Relaxed structures from a DFT study of Hf on Nb's site in LiNbO3 (R3c)

They can include metastable forms and reference structures, such as a clean host or a free molecule. Learned potentials proposed many of the starting structures, and made any amorphous part.

A periodic cell (HfLi16Nb15O48, charge +1), relaxed in r2SCAN with forces of up to 0.26 eV/Å left:
80
Lattice="-5.1376 -8.8986 0 -10.2753 0 0 -5.1376 -2.9662 -9.2559" pbc="T T T"
Li -10.346 -11.833 -9.231
Nb -15.423 -5.941 -8.56
Nb -10.29 -5.89 -8.575
Nb -18.024 -10.371 -8.514
Nb -12.871 -10.365 -8.546
O -14.542 -10.545 -7.667
O -12.15 -8.834 -7.688
O -14.406 -7.299 -7.692
O -9.269 -7.262 -7.698
O -6.798 -6.144 -7.656
O -14.693 -4.421 -7.652
O -9.599 -4.364 -7.708
O -11.877 -2.845 -7.684
O -9.406 -10.508 -7.576
O -17.291 -8.843 -7.631
O -11.932 -6.119 -7.649
O -6.717 -2.803 -7.635
Li -10.286 -8.775 -7.097
Li -7.702 -4.442 -7.045
Li -15.397 -8.906 -6.935
Li -12.816 -4.465 -6.898
Nb -7.74 -7.506 -6.266
Nb -12.871 -7.425 -6.256
Hf -5.128 -3.096 -6.277
Nb -10.312 -2.96 -6.247
O -13.916 -8.77 -5.398
O -8.789 -8.844 -5.385
O -11.196 -7.803 -5.367
O -6.182 -4.527 -5.438
O -11.253 -4.357 -5.382
O -8.627 -3.173 -5.393
O -16.116 -10.337 -5.334
O -16.379 -7.606 -5.312
O -13.486 -5.911 -5.331
O -8.492 -5.942 -5.338
O -13.679 -3.17 -5.306
Li -13.125 -10.379 -4.673
O -6.136 -1.948 -4.662
Li -10.383 -5.959 -4.623
Li -15.38 -5.949 -4.62
Li -2.59 -1.513 -4.605
Nb -7.712 -4.601 -4.131
Nb -15.436 -8.874 -3.915
Nb -12.836 -4.371 -3.935
Nb -10.271 -8.857 -3.834
O -6.686 -2.717 -3.505
O -11.765 -5.781 -3.087
O -9.223 -1.354 -3.083
O -6.808 -9.06 -3.012
O -14.737 -7.35 -3.037
O -9.555 -7.352 -3.014
O -6.708 -5.761 -3.018
O -9.277 -4.576 -3.017
O -4.201 -4.648 -3.016
O -12.114 -2.892 -2.998
O -4.103 -1.331 -3.014
O -11.945 -8.954 -2.933
Li -12.826 -7.274 -2.323
Li -10.21 -2.959 -2.335
Li -5.029 -2.958 -2.3
Li -7.688 -7.386 -2.233
Nb -10.29 -5.884 -1.612
Nb -5.147 -5.912 -1.597
Nb -2.547 -1.467 -1.587
Nb -7.74 -1.365 -1.602
O -5.835 -4.357 -0.756
O -8.659 -2.823 -0.797
O -6.049 -1.663 -0.77
O -13.593 -8.834 -0.657
O -8.389 -8.832 -0.709
O -6.139 -7.281 -0.729
O -11.296 -7.234 -0.712
O -13.754 -6.113 -0.693
O -8.609 -6.112 -0.728
O -10.965 -4.349 -0.733
O -3.56 -2.834 -0.739
O -11.15 -1.627 -0.683
Li -10.287 -8.854 -0.006
Li -7.712 -4.441 -0.037
Li -2.591 -4.421 -0.021

A periodic cell (HfLi38Nb37O114, charge +1), relaxed in r2SCAN:
190
Lattice="7.7065 10.3818 4.6279 12.8441 -1.4831 -4.6279 -5.1376 11.8649 -4.6279" pbc="T T T"
O 8.417 8.915 -7.67
O 6.118 10.518 -7.647
O 8.561 11.724 -7.582
Li 7.712 13.463 -7.087
Li 5.124 8.885 -7.036
Li 10.306 8.892 -6.901
Hf 7.726 10.243 -6.289
Nb 2.525 10.371 -6.255
Nb 10.275 5.941 -6.215
Nb 10.241 14.796 -6.226
O 12.166 3.024 -5.354
O 6.8 5.735 -5.362
O 11.964 5.758 -5.354
O 4.386 7.416 -5.369
O 6.667 8.807 -5.445
O 1.546 9.008 -5.37
O 11.896 9.003 -5.35
O 4.212 10.165 -5.405
O 9.191 13.408 -5.375
O 4.107 13.467 -5.389
O 6.801 14.481 -5.374
O 11.92 14.631 -5.352
O 11.835 17.914 -5.377
O 9.288 4.57 -5.346
O 9.6 7.462 -5.338
O -0.909 10.215 -5.349
O 9.45 10.169 -5.321
O 1.879 11.91 -5.348
O 12.158 11.916 -5.35
O 9.559 16.328 -5.344
O 6.715 11.392 -4.686
Li 4.858 11.844 -4.687
Li 12.819 16.308 -4.655
Li 10.286 2.963 -4.621
Li 2.515 7.406 -4.619
Li 7.735 7.382 -4.616
Li 12.864 7.42 -4.61
Li 10.253 11.834 -4.614
Li -0.019 11.876 -4.611
Li 7.675 16.298 -4.629
Nb 5.139 8.732 -4.141
Nb 10.253 -0.014 -3.923
Nb 7.698 4.441 -3.916
Nb 12.858 4.479 -3.939
Nb -0.005 8.917 -3.908
Nb 10.268 8.952 -3.923
Nb -2.618 13.331 -3.879
Nb 12.824 13.3 -3.941
Nb 2.541 13.372 -3.928
Nb 7.721 13.387 -3.851
Nb 10.253 17.793 -3.935
Nb 15.404 17.759 -3.935
O 6.163 10.623 -3.526
O 13.863 3.104 -3.069
O 3.269 6.004 -3.058
O 13.549 5.998 -3.052
O 11.307 7.546 -3.057
O 1.013 7.56 -3.058
O 3.541 8.75 -3.055
O 0.698 10.46 -3.05
O 16.114 10.45 -3.058
O 3.618 11.99 -3.103
O 13.537 14.876 -3.059
O 6.155 16.435 -3.055
O 11.26 16.427 -3.059
O 13.721 17.599 -3.074
O 10.941 19.33 -3.065
O 8.581 -0.178 -3.048
O 5.82 1.535 -3.019
O 10.965 1.52 -3.045
O 3.562 3.093 -3.027
O 8.71 3.077 -3.045
O 6.033 4.266 -3.033
O 11.2 4.254 -3.02
O 8.375 5.988 -3.039
O 6.128 7.574 -3.023
O -1.676 8.726 -3.031
O 8.621 8.709 -3.019
O 13.784 8.731 -3.041
O 10.986 10.454 -3.007
O -1.581 11.989 -3.031
O 8.738 12.017 -3.011
O 13.842 11.98 -3.046
O 0.891 13.178 -3.039
O 11.174 13.186 -3.028
O 16.311 13.183 -3.035
O 6.037 13.283 -2.968
O -1.905 14.872 -3.026
O 3.261 14.884 -3.039
O 8.411 14.893 -3.014
O 0.998 16.429 -3.043
O 16.409 16.417 -3.046
O 3.471 17.607 -3.046
O 8.591 17.614 -3.029
Li 7.699 1.481 -2.302
Li 5.148 5.931 -2.279
Li 10.289 5.946 -2.324
Li 15.417 5.935 -2.311
Li 0.027 5.955 -2.295
Li 2.627 10.386 -2.345
Li 7.802 10.391 -2.298
Li 12.865 10.377 -2.29
Li -0.014 14.835 -2.305
Li 10.279 14.841 -2.277
Li 15.429 14.814 -2.298
Li 5.135 14.904 -2.285
Li 7.689 19.283 -2.304
Nb 12.866 16.219 -1.678
Nb -0.009 2.963 -1.602
Nb 5.11 2.957 -1.588
Nb 10.256 2.954 -1.626
Nb 2.605 7.442 -1.629
Nb 7.711 7.418 -1.595
Nb 12.818 7.423 -1.624
Nb 17.977 7.406 -1.617
Nb 0.016 11.844 -1.6
Nb 10.292 11.874 -1.581
Nb 15.422 11.854 -1.603
Nb 5.124 11.977 -1.623
Nb 2.567 16.304 -1.609
Nb 7.693 16.346 -1.578
Nb 5.122 20.775 -1.596
O 1.912 8.983 -0.755
O 7.018 8.981 -0.759
O 4.196 10.521 -0.818
O 6.809 11.679 -0.785
O 1.857 0.059 -0.701
O 4.125 1.612 -0.705
O 1.659 2.775 -0.709
O 6.809 2.787 -0.714
O 4.451 4.508 -0.716
O 9.62 4.484 -0.72
O 1.593 6.084 -0.744
O 6.719 6.057 -0.722
O 11.85 6.051 -0.733
O 4.259 7.234 -0.722
O 9.387 7.229 -0.718
O 14.51 7.21 -0.743
O 12.165 8.966 -0.726
O 17.297 8.951 -0.732
O 9.293 10.509 -0.726
O 14.425 10.503 -0.724
O 19.55 10.497 -0.732
O 1.704 11.712 -0.744
O 11.973 11.705 -0.705
O 17.096 11.687 -0.73
O 4.423 13.414 -0.698
O 9.599 13.418 -0.71
O 14.736 13.4 -0.727
O 1.573 14.95 -0.732
O 11.853 14.939 -0.739
O 6.705 14.964 -0.722
O 4.248 16.131 -0.729
O 9.372 16.138 -0.718
O 1.879 17.85 -0.737
O 6.998 17.873 -0.716
O 4.131 19.395 -0.744
O 1.665 20.583 -0.723
Li 2.561 4.456 0.012
Li 7.71 4.459 0.009
Li 5.146 8.913 -0.019
Li 10.274 8.902 0.014
Li 15.399 8.878 -0.014
Li 20.51 8.895 -0.021
Li 12.858 13.347 0.037
Li 2.555 13.361 0.041
Li 7.703 13.353 0.007
Li 5.128 17.81 0.018
Nb 5.129 5.93 0.721
Nb 10.285 5.942 0.713
Nb 2.591 10.39 0.682
Nb 7.695 10.393 0.696
Nb 12.833 10.391 0.714
Nb 10.268 14.837 0.722
Nb 5.15 14.868 0.74
O 3.47 5.735 1.621
O 5.831 7.47 1.587
O 10.954 7.48 1.592
O 3.585 9.025 1.552
O 8.692 9.035 1.58
O 13.822 9.007 1.575
O 6.029 10.211 1.577
O 11.161 10.211 1.599
O 8.38 11.937 1.568
O 6.128 13.473 1.578
O 8.604 14.665 1.601
O 5.85 16.388 1.597
Li 7.712 7.417 2.31
Li 5.142 11.867 2.321
Li 10.263 11.876 2.34

A periodic cell (HfLi16Nb15O48, charge +2, atomic moments summing to 0.9 μB), relaxed in r2SCAN with forces of up to 0.99 eV/Å left:
80
Lattice="-5.1376 -8.8986 0 -10.2753 0 0 -5.1376 -2.9662 -9.2559" pbc="T T T"
Nb -15.434 -5.973 -8.573
Nb -10.28 -5.896 -8.563
Nb -18.029 -10.371 -8.519
Nb -12.875 -10.35 -8.547
O -14.538 -10.55 -7.652
O -12.152 -8.835 -7.673
O -14.405 -7.303 -7.689
O -9.258 -7.276 -7.707
O -14.644 -4.445 -7.684
O -9.603 -4.366 -7.693
O -11.878 -2.838 -7.684
O -9.401 -10.506 -7.575
O -17.272 -8.843 -7.64
O -11.923 -6.129 -7.639
O -6.795 -6.139 -7.645
O -6.717 -2.797 -7.632
Li -10.289 -8.787 -7.087
Li -7.711 -4.435 -7.094
Li -15.381 -8.906 -6.935
Li -12.775 -4.489 -6.926
Hf -5.102 -3.18 -6.373
Nb -7.725 -7.551 -6.288
Nb -12.873 -7.413 -6.252
Nb -10.314 -2.95 -6.243
O -8.788 -8.854 -5.379
O -13.917 -8.765 -5.396
O -11.2 -7.812 -5.352
O -8.559 -5.999 -5.359
O -6.218 -4.525 -5.448
O -11.291 -4.335 -5.387
O -8.626 -3.175 -5.365
O -16.112 -10.33 -5.326
O -16.38 -7.601 -5.304
O -13.493 -5.903 -5.33
O -13.724 -3.141 -5.277
Li -13.175 -10.363 -4.701
Li -10.441 -5.968 -4.661
Li -15.387 -5.94 -4.615
O -6.071 -2.036 -4.575
Li -2.592 -1.5 -4.588
Nb -7.776 -4.715 -4.188
Nb -15.427 -8.86 -3.911
Nb -12.838 -4.369 -3.92
Nb -10.237 -8.801 -3.805
O -6.671 -2.727 -3.536
O -11.777 -5.778 -3.082
O -9.188 -1.351 -3.086
O -6.796 -9.061 -3.006
O -14.731 -7.342 -3.034
O -9.524 -7.314 -3.003
O -6.714 -5.768 -3.032
O -9.289 -4.565 -3.019
O -4.225 -4.619 -3.021
O -12.12 -2.889 -2.989
O -4.108 -1.316 -3.009
O -11.923 -8.982 -2.942
Li -10.197 -2.95 -2.356
Li -12.826 -7.281 -2.329
Li -7.67 -7.384 -2.221
Li -4.972 -2.937 -2.204
Nb -10.288 -5.877 -1.608
Nb -5.149 -5.901 -1.599
Nb -2.535 -1.451 -1.577
Nb -7.754 -1.343 -1.562
O -5.832 -4.347 -0.754
O -8.657 -2.823 -0.801
O -6.049 -1.667 -0.773
O -13.61 -8.808 -0.653
O -8.388 -8.821 -0.707
O -6.147 -7.264 -0.729
O -11.293 -7.228 -0.718
O -13.756 -6.108 -0.696
O -8.615 -6.095 -0.713
O -10.976 -4.338 -0.73
O -3.554 -2.82 -0.728
O -11.145 -1.618 -0.675
Li -10.287 -8.857 -0.011
Li -5.219 -8.85 -0.021
Li -7.703 -4.429 -0.044
Li -2.605 -4.421 -0.038

A periodic cell (HfLi16Nb15O48, charge +1), relaxed in HSE06 with forces of up to 0.26 eV/Å left:
80
Lattice="-5.1376 -8.8986 0 -10.2753 0 0 -5.1376 -2.9662 -9.2559" pbc="T T T"
Nb -15.427 -5.954 -8.557
Nb -10.292 -5.897 -8.568
Nb -18.024 -10.366 -8.514
Nb -12.877 -10.361 -8.549
O -14.501 -10.576 -7.664
O -12.199 -8.858 -7.677
O -14.395 -7.25 -7.682
O -9.257 -7.213 -7.686
O -6.756 -6.18 -7.655
O -14.724 -4.443 -7.665
O -9.655 -4.386 -7.703
O -11.868 -2.781 -7.67
O -6.723 -2.768 -7.657
O -9.365 -10.52 -7.589
O -17.344 -8.853 -7.622
O -11.888 -6.164 -7.639
Li -10.288 -8.762 -7.125
Li -7.711 -4.45 -7.077
Li -15.395 -8.908 -6.955
Li -12.804 -4.471 -6.919
Nb -7.746 -7.518 -6.252
Hf -5.14 -3.099 -6.288
Nb -12.87 -7.439 -6.244
Nb -10.303 -2.962 -6.24
O -8.795 -8.796 -5.38
O -13.925 -8.727 -5.387
O -11.234 -7.837 -5.352
O -6.206 -4.525 -5.439
O -11.262 -4.305 -5.374
O -8.659 -3.213 -5.396
O -16.056 -10.36 -5.321
O -16.424 -7.65 -5.307
O -8.449 -5.962 -5.322
O -13.435 -5.941 -5.331
O -13.695 -3.208 -5.284
Li -13.139 -10.391 -4.7
Li -15.379 -5.96 -4.641
Li -10.386 -5.95 -4.646
O -6.14 -1.955 -4.646
Li -2.585 -1.511 -4.62
Nb -7.711 -4.616 -4.127
Nb -15.428 -8.871 -3.903
Nb -12.837 -4.373 -3.922
Nb -10.288 -8.851 -3.819
O -6.706 -2.722 -3.524
O -11.751 -5.731 -3.073
O -9.208 -1.297 -3.071
O -6.758 -9.102 -3.002
O -14.785 -7.365 -3.036
O -9.601 -7.363 -3.014
O -6.696 -5.709 -3.019
O -4.158 -4.683 -3.011
O -9.236 -4.6 -3.02
O -12.169 -2.91 -2.987
O -4.098 -1.271 -3.007
O -11.9 -8.972 -2.896
Li -10.204 -2.955 -2.361
Li -7.686 -7.384 -2.258
Li -12.825 -7.266 -2.345
Li -5.03 -2.95 -2.326
Nb -10.29 -5.885 -1.615
Nb -5.146 -5.907 -1.597
Nb -2.553 -1.461 -1.576
Nb -7.736 -1.358 -1.582
O -8.67 -2.773 -0.799
O -8.342 -8.841 -0.707
O -11.299 -7.173 -0.706
O -6.148 -7.222 -0.731
O -13.79 -6.139 -0.69
O -8.65 -6.14 -0.723
O -10.908 -4.361 -0.728
O -5.782 -4.379 -0.744
O -3.571 -2.78 -0.731
O -11.199 -1.665 -0.673
O -6.093 -1.694 -0.747
O -13.544 -8.844 -0.647
Li -7.712 -4.438 -0.063
Li -10.287 -8.851 -0.023
Li -5.212 -8.866 -0.017
Li -2.59 -4.414 -0.042

A periodic cell (HfLi16Nb15O48, charge +1), relaxed in DD-RSH-CAM with forces of up to 0.13 eV/Å left:
80
Lattice="-5.1376 -8.8986 0 -10.2753 0 0 -5.1376 -2.9662 -9.2559" pbc="T T T"
Nb -12.879 -10.358 -8.553
Nb -15.43 -5.961 -8.556
Nb -10.293 -5.899 -8.565
Nb -18.024 -10.36 -8.508
O -14.488 -10.592 -7.664
O -12.216 -8.863 -7.676
O -14.386 -7.233 -7.679
O -9.252 -7.196 -7.681
O -6.744 -6.191 -7.658
O -14.746 -4.451 -7.667
O -9.676 -4.388 -7.703
O -11.861 -2.757 -7.667
O -6.721 -2.749 -7.665
O -9.348 -10.528 -7.589
O -17.366 -8.849 -7.617
O -11.872 -6.182 -7.637
Li -10.289 -8.754 -7.14
Li -7.713 -4.447 -7.085
Li -15.392 -8.912 -6.959
Li -12.803 -4.475 -6.92
Hf -5.146 -3.104 -6.289
Nb -7.745 -7.52 -6.249
Nb -12.868 -7.442 -6.244
Nb -10.303 -2.966 -6.238
O -8.796 -8.773 -5.377
O -13.927 -8.715 -5.387
O -6.216 -4.517 -5.435
O -11.269 -4.287 -5.374
O -8.67 -3.228 -5.398
O -16.03 -10.368 -5.321
O -11.248 -7.856 -5.346
O -16.434 -7.671 -5.306
O -13.41 -5.952 -5.329
O -8.426 -5.966 -5.311
O -13.711 -3.229 -5.271
Li -13.143 -10.404 -4.704
Li -15.38 -5.959 -4.647
Li -10.382 -5.934 -4.645
O -6.155 -1.959 -4.64
Li -2.587 -1.518 -4.625
Nb -7.709 -4.617 -4.131
Nb -15.428 -8.877 -3.908
Nb -12.837 -4.371 -3.926
Nb -10.295 -8.849 -3.813
O -6.706 -2.721 -3.542
O -11.74 -5.712 -3.069
O -9.191 -1.275 -3.069
O -6.738 -9.125 -3
O -14.808 -7.369 -3.04
O -9.623 -7.365 -3.011
O -6.685 -5.686 -3.02
O -4.14 -4.702 -3.006
O -9.219 -4.611 -3.019
O -12.192 -2.916 -2.988
O -4.097 -1.252 -3.01
O -11.885 -8.977 -2.874
Li -10.196 -2.956 -2.367
Li -7.686 -7.384 -2.259
Li -12.821 -7.258 -2.349
Li -5.032 -2.947 -2.341
Nb -10.289 -5.883 -1.612
Nb -5.145 -5.906 -1.597
Nb -2.553 -1.464 -1.582
Nb -7.741 -1.351 -1.571
O -8.679 -2.75 -0.799
O -8.319 -8.845 -0.71
O -6.155 -7.204 -0.735
O -11.305 -7.148 -0.704
O -13.804 -6.155 -0.691
O -8.661 -6.156 -0.723
O -10.882 -4.363 -0.726
O -5.759 -4.384 -0.738
O -3.583 -2.76 -0.733
O -11.219 -1.681 -0.671
O -6.111 -1.71 -0.741
O -13.53 -8.841 -0.635
Li -7.713 -4.437 -0.071
Li -5.221 -8.868 -0.028
Li -10.284 -8.849 -0.023
Li -2.594 -4.408 -0.046

A periodic cell (HfLi16Nb15O48, charge +2, atomic moments summing to 0.9 μB), relaxed in r2SCAN with forces of up to 0.40 eV/Å left:
80
Lattice="-5.1376 -8.8986 0 -10.2753 0 0 -5.1376 -2.9662 -9.2559" pbc="T T T"
Li -7.771 -7.419 -9.215
Li -12.788 -7.273 -9.243
Li -10.281 -2.977 -9.219
Nb -13.052 -10.107 -8.738
Nb -15.437 -6.01 -8.555
Nb -17.961 -10.399 -8.546
Nb -10.243 -5.9 -8.548
O -9.377 -10.608 -7.663
O -14.533 -10.52 -7.651
O -12.151 -8.782 -7.704
O -14.423 -7.31 -7.656
O -9.244 -7.286 -7.687
O -11.908 -6.14 -7.657
O -14.6 -4.472 -7.716
O -9.564 -4.376 -7.651
O -11.831 -2.865 -7.676
O -17.303 -8.862 -7.646
O -6.796 -6.118 -7.61
O -6.797 -2.615 -7.342
Li -10.252 -8.866 -7.146
Li -12.673 -4.53 -6.968
Li -15.441 -8.886 -6.859
Li -7.778 -4.562 -6.784
Hf -4.899 -3.226 -6.338
O -11.726 -10.78 -6.197
Nb -7.742 -7.464 -6.223
Nb -12.834 -7.421 -6.213
Nb -10.283 -2.959 -6.216
O -8.808 -8.866 -5.385
O -13.507 -5.87 -5.355
O -11.253 -4.345 -5.354
O -16.096 -10.33 -5.326
O -13.864 -8.759 -5.347
O -11.162 -7.708 -5.324
O -16.351 -7.628 -5.328
O -8.402 -5.934 -5.329
O -6.147 -4.392 -5.327
O -8.632 -3.19 -5.31
O -13.599 -3.094 -5.24
Li -10.27 -5.866 -4.684
Li -7.689 -10.346 -4.574
Li -15.418 -5.971 -4.585
Li -7.903 -1.483 -4.562
Nb -15.424 -8.89 -3.908
Nb -7.635 -4.466 -3.912
Nb -12.848 -4.374 -3.919
Nb -10.163 -8.77 -3.819
O -11.902 -9.145 -3.14
O -11.826 -5.87 -3.077
O -9.37 -4.654 -3.055
O -4.145 -1.365 -3.051
O -6.83 -9.094 -3.022
O -14.748 -7.366 -3.009
O -6.694 -5.83 -2.989
O -4.204 -4.646 -3.009
O -6.987 -2.909 -3.046
O -9.266 -1.347 -3.043
O -9.472 -7.339 -2.915
O -12.112 -2.935 -2.934
Li -10.194 -2.948 -2.36
Li -12.876 -7.475 -2.343
Li -7.598 -7.421 -2.341
Li -5.102 -2.96 -2.287
Nb -10.423 -5.847 -1.694
Nb -5.129 -5.925 -1.572
Nb -7.675 -1.502 -1.623
Nb -2.535 -1.467 -1.56
O -13.456 -8.815 -0.778
O -8.713 -2.827 -0.758
O -11.212 -7.265 -0.717
O -6.141 -7.284 -0.651
O -13.728 -6.126 -0.699
O -8.632 -5.936 -0.738
O -5.794 -4.377 -0.717
O -11.024 -4.344 -0.721
O -3.549 -2.828 -0.721
O -6.012 -1.662 -0.716
O -8.347 -8.805 -0.644
O -11.176 -1.593 -0.629
Li -15.312 -8.856 -0.172
